AuCuSn2 in C2/m
functional: PBE
density of states within about 0.4 eV of the Fermi level: 0.370 states/eV per atom

HfZrTi2Ge2Si6 in C2
functional: r2SCAN
density of states within about 0.4 eV of the Fermi level: 0.333 states/eV per atom

C36 Laves phase TiCo2, under uniaxial strain of -2% in the [0001] direction
functional: PBEsol
density of states within about 0.4 eV of the Fermi level: 1.349 states/eV per atom
spin polarisation near the Fermi level: -10.27 %
largest spin moment on one atom: 0.479 μB
energy relative to the unstrained cell: 4.847 meV/atom
uniaxial stress, positive in tension: -6.771 GPa

Mo6LiS8 in R-3
functional: GFN1-xTB (tight binding)
density of states within about 0.4 eV of the Fermi level: 0.718 states/eV per atom

CrGa4 in C2/m
functional: PBE
density of states within about 0.4 eV of the Fermi level: 0.487 states/eV per atom
largest spin moment on one atom: 2.404 μB

Ti5RhAl10 in P4mm
functional: LDA
density of states within about 0.4 eV of the Fermi level: 0.528 states/eV per atom

BaHfNi4Al6 in P6/mmm
functional: PBEsol
density of states within about 0.4 eV of the Fermi level: 0.586 states/eV per atom

Na8InHg3Pb4 in P-6m2
functional: LDA
density of states within about 0.4 eV of the Fermi level: 0.244 states/eV per atom

ordered Sn0.75Si0.75Ge0.5C in P3m1, under uniaxial strain of +1% in the [1-100] direction
functional: PBEsol
density of states within about 0.4 eV of the Fermi level: 0.157 states/eV per atom

TaVSi4 in P2
functional: LDA
density of states within about 0.4 eV of the Fermi level: 0.380 states/eV per atom

TiRu3O8 in C2/m, -1% uniaxial strain along [001]
functional: PBE
density of states within about 0.4 eV of the Fermi level: 0.719 states/eV per atom

ZrAl3-type MnPd3, (001)-layered antiferromagnetic order
functional: PW91
remark: doubtful
density of states within about 0.4 eV of the Fermi level: 0.736 states/eV per atom

Ru4Ir3 in P3m1
functional: WC
density of states within about 0.4 eV of the Fermi level: 0.875 states/eV per atom

Ni3O4 in I41/amd, on the lattice of Mn3O4
functional: LDA
remark: doubtful: it relaxed to a cell whose proportions differ from the given one's by over 8%
density of states within about 0.4 eV of the Fermi level: 0.655 states/eV per atom
spin polarisation near the Fermi level: -40.03 %
largest spin moment on one atom: 0.801 μB

ScBAs2 in Amm2
functional: LDA
density of states within about 0.4 eV of the Fermi level: 0.254 states/eV per atom

RuCoNi2Si8 in P4/mmm
functional: BLYP
density of states within about 0.4 eV of the Fermi level: 0.322 states/eV per atom

Ru2PS2Br in P21, +2.25% biaxial strain parallel to (001), zero out-of-plane strain
functional: PBEsol
remark: doubtful: the average over energy may be far from the value at the Fermi level itself, and can even change the other way
density of states within about 0.4 eV of the Fermi level: 0.238 states/eV per atom

SnZrNb2S8 in P3m1
functional: PBE
density of states within about 0.4 eV of the Fermi level: 0.342 states/eV per atom

MgCo6Ge6 in P6/mmm, +1% biaxial strain in the (10-10) plane
functional: PBEsol
density of states within about 0.4 eV of the Fermi level: 0.597 states/eV per atom
energy relative to the unstrained cell: 3.122 meV/atom
mean in-plane stress, positive in tension: 3.782 GPa

ordered NbS1.25Se0.75 in P3m1, ε_biax = +2% in the (0001) plane
functional: PBE+D3(BJ)
remark: doubtful
density of states within about 0.4 eV of the Fermi level: 0.707 states/eV per atom

FePt3 in P4/mmm, ε_biax = +0.75% in the (001) plane
functional: LAK
density of states within about 0.4 eV of the Fermi level: 0.645 states/eV per atom
largest spin moment on one atom: 3.627 μB
observed: unstrained FePt3 (Pm-3m): ordered moment 3.3 μB (for Fe, neutron diffraction)

Mn5CdS in P4/mmm, at the lattice parameters of Mn5CdSe
functional: r2SCAN
density of states within about 0.4 eV of the Fermi level: 0.665 states/eV per atom
largest spin moment on one atom: 3.989 μB

In2Al4PAs5 in P3m1, +3.6% [1-100]/[11-20] shear strain
functional: PBEsol
density of states within about 0.4 eV of the Fermi level: 0.305 states/eV per atom
energy relative to the unstrained cell: 1.915 meV/atom
shear stress: 0.961 GPa

Ga3N2Sb in P3m1
functional: PBE+SOC
remark: doubtful
density of states within about 0.4 eV of the Fermi level: 0.207 states/eV per atom

WMoAl10 in P312, -1% uniaxial strain along [11-20]
functional: PBE
density of states within about 0.4 eV of the Fermi level: 0.189 states/eV per atom

TiMoSe4 in P-3m1
functional: vdW-DF-C09
density of states within about 0.4 eV of the Fermi level: 0.271 states/eV per atom

CrTi2TaC4 in Cmmm, under uniaxial strain of +1% in the [001] direction
functional: PBE
density of states within about 0.4 eV of the Fermi level: 0.311 states/eV per atom
largest spin moment on one atom: 1.544 μB
energy relative to the unstrained cell: 1.293 meV/atom
uniaxial stress, positive in tension: 4.587 GPa

ordered NiGe0.5Si0.5 in P21/m, ε_biax = -2% in the (001) plane
functional: PBE
density of states within about 0.4 eV of the Fermi level: 0.305 states/eV per atom

Co5Ni2SiGe3 in P-6m2, pressurized to 6 GPa
functional: PBEsol
density of states within about 0.4 eV of the Fermi level: 0.856 states/eV per atom
spin polarisation near the Fermi level: -23.02 %
largest spin moment on one atom: 0.784 μB

Ir5NiGe3Si3 in Imm2, at the lattice parameters of Co5NiGe3Si3
functional: LDA
density of states within about 0.4 eV of the Fermi level: 0.523 states/eV per atom

Ta4WTi2C7 in Cm
functional: LDA
remark: doubtful: the average over energy may be far from the value at the Fermi level itself, and can even change the other way
density of states within about 0.4 eV of the Fermi level: 0.316 states/eV per atom

IrIn6Sn2O8 in Fm-3m
functional: SCAN
density of states within about 0.4 eV of the Fermi level: 0.127 states/eV per atom